compound & symmetry & case & method & remark & result & measured \\
\hline
Cd$_3$STe$_2$ & Cm & +2.4% biaxial strain in the (001) plane & LDA & doubtful: the gap is so narrow that the bands may be crossed or inverted & computed minimum vertical band gap 0.074 eV & - \\
LaMnSbO & P4/nmm & on the lattice of LaZnSbO & r²SCAN & - & density of states N(E) averaged over approximately E$_F$ ± 0.2 eV 0.373 states/eV per atom; electron spin polarization in an energy window around E$_F$ -45.95 %; highest spin moment of any atom 4.087 Bohr magnetons & unstrained LaMnSbO (P4/nmm): ordered moment = 3.45 μB (for Mn, 1.5 K, neutron powder diffraction) \\
TaWCP & P3m1 & - & PET-OMAD-S (machine-learned potential) & without LO-TO splitting & maximum zone-center phonon frequency (no LO-TO splitting) 710 1/cm & - \\
ordered Hf$_{0.5}$Zr$_{0.5}$O$_2$ & Pc & at 8 GPa & rVV10 & doubtful & m$_h$* (harmonic average over directions) 1.659 m0 & - \\